{"formula": "cubic CsLiMoO4", "xc": "r²SCAN", "volumetric mass density [g/cm³]": 3.34, "energy of cohesion [eV atom⁻¹]": 5.07}
{"formula": "NpCoSi2", "sg": "Cmcm", "xc": "GGA-PBE", "volumetric mass density [g/cm³]": 9.11, "formation energy with respect to competing phases [meV atom⁻¹]": -5, "energy of cohesion [eV atom⁻¹]": 5.31, "electronic density of states at the Fermi level N(EF) [per eV per atom]": 1.48}
{"formula": "Ac4NiMn3O12", "sg": "P4/m", "xc": "r2SCAN+U", "largest atomic magnetic moment [μ_B]": 3.43, "volume magnetization μ0M [T]": 0.61, "unsigned degree of spin polarisation at EF [%]": 100, "energetic preference for ferromagnetism over the lowest-lying alternative ordering [meV per magnetic atom]": 50}
{"formula": "UOs2B2", "sg": "I4/mmm", "xc": "r²SCAN", "magnetization M [μ_B/atom]": 0.4}
{"formula": "Pd2S3Cl", "sg": "C2/m", "xc": "rev-vdW-DF2", "magnetization M [μ_B/atom]": 0.0}
{"formula": "CuNiTe2O8", "sg": "P2_1/c", "xc": "HSE06", "calculated min. direct gap [eV]": 2.70, "volumetric mass density [g/cm³]": 6.27}
{"formula": "K2Li4O3", "sg": "P4/nmm", "xc": "r²SCAN", "magnetization M [μ_B/atom]": 0.0}
{"formula": "cubic NiP2", "experiment": "NiP2 (C2/c): formation enthalpy = -129 kJ/mol, or -0.4457 eV/atom (powder, thermochemical tables)", "xc": "GGA-PBE", "E_f [eV atom⁻¹]": -0.4}
{"formula": "ScHCl2", "sg": "Immm", "xc": "r2SCAN+rVV10", "magnetization M [μ_B/atom]": 0.0}
{"formula": "Tl4HgSeS2", "sg": "C2/m", "xc": "HSE06", "calculated min. direct gap [eV]": 1.25}
{"formula": "BaIrO3", "sg": "Pnma", "experiment": "BaIrO3 (Pm-3m): volume = 13.79 Å³/atom (diffraction)", "xc": "GGA-PBE", "average volume per atom [Å³/atom]": 15}
{"formula": "W9In", "sg": "P4/mmm", "xc": "r²SCAN", "volumetric mass density [g/cm³]": 17.93, "formation energy with respect to competing phases [meV atom⁻¹]": 173, "energy of cohesion [eV atom⁻¹]": 7.24, "electronic density of states at the Fermi level N(EF) [per eV per atom]": 0.43}
{"formula": "Zr2BrCl3", "sg": "R3m", "xc": "HSEsol", "calculated Eg [eV]": 1.3}
{"formula": "CeNi4In", "sg": "F-43m", "xc": "r²SCAN", "volumetric mass density [g/cm³]": 9.33, "formation energy with respect to competing phases [meV atom⁻¹]": -2, "energy of cohesion [eV atom⁻¹]": 4.51, "electronic density of states at the Fermi level N(EF) [per eV per atom]": 1.10}
{"formula": "ZrVSe2", "sg": "P-3m1", "xc": "r²SCAN", "E_f [eV atom⁻¹]": -1.2}
{"formula": "Li3Ga2H8(BH4)", "sg": "P1", "xc": "r²SCAN", "calculated min. direct gap [eV]": 5.67}
{"formula": "Tl3FeCl5", "sg": "I4/mcm", "xc": "GGA-PBE", "E_f [eV atom⁻¹]": -1.0}
{"formula": "ZnBeTe2", "sg": "I-42d", "xc": "HSEsol", "average volume per atom [Å³/atom]": 25}
{"formula": "LiCoMnO4", "sg": "Imma", "xc": "r²SCAN", "calculated Eg [eV]": 1.4}
{"formula": "Ra2NdFeO5", "sg": "P21/c", "xc": "r2SCAN+U", "E_f [eV atom⁻¹]": -2.8}
{"formula": "Zr7Ni2Te2", "sg": "Imm2", "xc": "r²SCAN", "rigidity modulus [GPa]": 47, "Young's modulus [GPa]": 123}
{"formula": "MgNi3O4", "sg": "Pm-3m", "xc": "r2SCAN+U", "volumetric mass density [g/cm³]": 5.99, "formation energy with respect to competing phases [meV atom⁻¹]": -7}
{"formula": "TlAlSi2Te6", "sg": "C2", "xc": "HSEsol", "E_f [eV atom⁻¹]": -0.2}
{"formula": "Zn3MoN4", "sg": "Pmn21", "xc": "r2SCAN+D4", "E_f [eV atom⁻¹]": -0.4}
{"formula": "NiRhAs", "sg": "P4/nmm", "xc": "r2SCAN+rVV10", "E_f [eV atom⁻¹]": -0.4}
{"formula": "hexagonal FeInO3", "sg": "P6_3/mmc", "xc": "r2SCAN+U", "magnetization allowing for noncollinear spins [T]": 0.00, "net magnetisation per magnetic atom with non-collinear spins allowed [μ_B]": 0.00}
{"formula": "AuF2", "sg": "C2/m", "xc": "HSE06", "average volume per atom [Å³/atom]": 19}
{"formula": "hexagonal Li2O2", "sg": "P63/mmc", "xc": "an optimally tuned hybrid (PBE-based)", "calculated lowest direct band gap minus fundamental band gap from the optimally tuned hybrid [eV]": 0.00, "tuned percentage of short-range HF exchange [%]": 42.8, "quadratic spread of the Wannier function used to tune the functional [Å²]": 1.65}
{"formula": "perovskite RbCaH3", "xc": "derived from G0W0 with the Bethe-Salpeter equation (from r2SCAN)", "calculated absolute difference between the optical band gap and 5.2 eV [eV]": 0.19}
{"formula": "RbTlCl2F2", "sg": "Cmcm", "xc": "HSEsol", "calculated min. direct gap [eV]": 3.83, "volumetric mass density [g/cm³]": 4.38, "formation energy with respect to competing phases [meV atom⁻¹]": -11}
{"formula": "BiTeCl", "sg": "P-3m1", "experiment": "BiTeCl (P63mc): formation enthalpy = -165.2 kJ/mol (298 K, from decomposition vapour pressure data)", "xc": "r2SCAN+rVV10", "E_f [eV atom⁻¹]": -0.7}
{"formula": "H4POBr", "sg": "P1", "xc": "HSE06+D3", "E_f [eV atom⁻¹]": -0.5}